At the DFT-LDA level, Ir$_3$Pd in Pm$\bar{3}$m (on the lattice of Ni3Pd) (remark: doubtful) shows a ⟨v$_F$⟩ of 4.959 10⁵ m/s. At the PET-OMat-S (machine-learned potential) level, Fe$_2$Co$_3$Ni$_2$ in I4mm (+3.6% uniaxial strain along [110], other dimensions held) shows an energy relative to the unstrained structure of 9.350 meV per atom and a uniaxial stress σ (positive in tension) of 7.403 GPa. At the PET-OMAD-S (machine-learned potential) level, NbZrSi2O8 in I-4m2 shows a V/N of 10.7 Å³/atom. According to EAM (force field), Co$_2$PtNi in P4/mmm has a V/N of 11.7 Å³/atom. At the DFT-LDA level, WS2 in P63/mmc (-2% biaxial strain in the (0001) plane) shows a V/N of 16.6 Å³/atom. In the lab, unstrained WS2 (P63/mmc) shows a volume of 17.68 Å³/atom (diffraction). According to rSCAN, MoRu in Pm$\bar{3}$m (remark: doubtful: it includes the strain energy of another functional's geometry) has an E − E(P$\bar{3}$m1) of 160.9 meV per atom. According to DFT (r2SCAN), ordered In$_{0.5}$Al$_{0.5}$P in P3m1 (remark: doubtful: it includes the strain energy of another functional's geometry) has an E$_f$ of -0.52 eV per atom. According to DFT (r2SCAN), MgY$_2$GeO$_6$ in P4/mmm has a theoretical bandgap of 3.30 eV. According to HSE06@PBE, ordered Ge$_{0.5625}$Si$_{0.4375}$ in Pm (+1.2% biaxial strain in the (100) plane) has a theoretical bandgap of 0.65 eV. According to RPBE, silicon nitride in P31c (on the lattice of Ge3N4) has a CBM effective mass of 0.34 m_0. Experiment gives Si3N4 (amorphous) an electron mass of 0.5 m_e (film, approximate value). At the DFT (PBE) level, a nanosheet of ordered GaTe$_{0.5}$Se$_{0.5}$ (remark: doubtful) shows an EA of 4.35 eV. According to DFT (PBE), Co$_2$AgSn in Fm$\bar{3}$m (remark: not the ground state) has an electronic DOS in a window of about ±0.2 eV centered on the Fermi energy of 1.299 states/eV per atom, a ⟨v$_F$⟩ of 2.731 10⁵ m/s, a spin polarisation near the Fermi level of -56.21 %, a largest atomic spin magnetic moment of 0.881 Bohr magnetons, a polarization-averaged intraband plasma energy of 5.290 eV and a direction-averaged ρλ of 6.954 10⁻¹⁶ Ω m². At the DFT (PBEsol) level, Ga$_3$Al$_2$P$_4$As in Cm (+2% uniaxial strain along [001]) (remark: doubtful) shows a CBM effective mass of 0.35 m_0. According to DFT (PBEsol), trimolybdenum phosphide in I$\bar{4}$2m (+1.6% uniaxial strain along [100], other dimensions held) has a ⟨d$_{NN}$⟩ of 2.464 Å, a minimum first-shell coordination distance d$_{min}$ of Mo of 2.434 Å and a distance from Mo to its farthest first-shell neighbor of 3.218 Å. At the DFT (PBEsol) level, TlSbO3 in R-3 shows a directional harmonic mean hole mass ⟨1/m$_h$*⟩⁻¹ of 1.001 m_0. According to DFT (r2SCAN), Cu$_2$Cd$_2$N in P4/mmm (at 3 GPa) has a unit cell dimension a of 3.859 Å, a unit-cell parameter c of 5.054 Å, a density ρ of 8.073 g cm⁻³, a ⟨d$_{NN}$⟩ of 2.209 Å, a minimum first-shell coordination distance d$_{min}$ of Cu of 1.929 Å and a distance from Cu to its farthest first-shell neighbor of 1.929 Å. At the DFT (PBEsol) level, ScVSn$_2$ in Pmn2$_1$ (spins alternating (001) planes) shows a net magnetic moment μ of 0.00 μB/atom. At the GFN1-xTB (tight binding) level, zinc-blende Si$_{0.5}$Ge$_{0.5}$ in F$\bar{4}$3m (+1% uniaxial strain along [111]) shows a frequency of the lowest Γ-point optical mode (negative values denote imaginary frequencies) of 324.9 cm⁻¹. According to PET-OMat-S (machine-learned potential), AuCuIn$_2$Sn$_6$ in C2 has a frequency of the lowest Γ-point optical mode (negative values denote imaginary frequencies) of 37.56 cm⁻¹. At the DFT (r2SCAN) level, Nb$_2$S$_5$ in I4/mmm shows an electronic DOS in a window of about ±0.2 eV centered on the Fermi energy of 0.421 states/eV per atom. At the DFT-LDA level, In$_4$GaAlP$_6$ in Pm (+3% uniaxial strain along [100], other dimensions held) shows a theoretical bandgap of 0.48 eV. At the DFT (PBEsol) level, Fe$_2$Mn in I4/mmm (remark: doubtful) shows a theoretical bandgap of 0.00 eV. At the DFT (PBE) level, CdMgSSe in P3m1 shows a CBM effective mass of 0.15 m_0. At the PET-MAD-S 1.6 (machine-learned potential) level, KAgPbN$_2$ in P$\bar{4}$m2 (remark: without LO-TO splitting) shows a highest optical phonon frequency at Γ of 323 cm⁻¹. According to PW91, Sc$_2$PCl$_3$ in P4/mmm (-1.5% uniaxial strain along [110]) has an electronic DOS in a window of about ±0.2 eV centered on the Fermi energy of 0.358 states/eV per atom, an energy relative to the unstrained structure of 1.561 meV per atom and a uniaxial stress σ (positive in tension) of -1.503 GPa. At the BKS (force field) level, silica in P6$_5$22 (+1.5% uniaxial strain along [0001]) shows an energy relative to the unstrained structure of 1.141 meV per atom and a uniaxial stress σ (positive in tension) of 1.384 GPa. According to HSE06@PBE, 2H-tungsten ditelluride in P6$_3$/mmc has a theoretical bandgap of 1.15 eV. When WTe2 (1T' monolayer, Pmn21) is measured, the band gap is 0.06 eV (monolayer, film, ARPES). According to rVV10, TaMoS$_4$ in P$\bar{3}$m1 has a theoretical bandgap of 0.00 eV. At the PET-OMat-S (machine-learned potential) level, MgZnSe2 in R3m shows a V/N of 25.3 Å³/atom. At the DFT (PBEsol) level, CsCl-type CoFe (at 6 GPa) (remark: without LO-TO splitting) shows a highest optical phonon frequency at Γ of 269 cm⁻¹. According to MACE-MPA-0 (machine-learned potential), Zr$_2$HfSiO$_8$ in I$\bar{4}$m2 has an elastic stiffness constant C$_{11}$ of 124.7 GPa, an elastic stiffness constant C$_{12}$ of 283.0 GPa, an elastic stiffness constant C$_{13}$ of 135.8 GPa, an elastic stiffness constant C$_{33}$ of 405.3 GPa and an elastic stiffness constant C$_{44}$ of 2.43 GPa. According to DFT (PBEsol), HfSnS$_3$Se in P3m1 (+2.4% uniaxial strain along [1-100], other dimensions held) has a CBM effective mass of 0.46 m_0.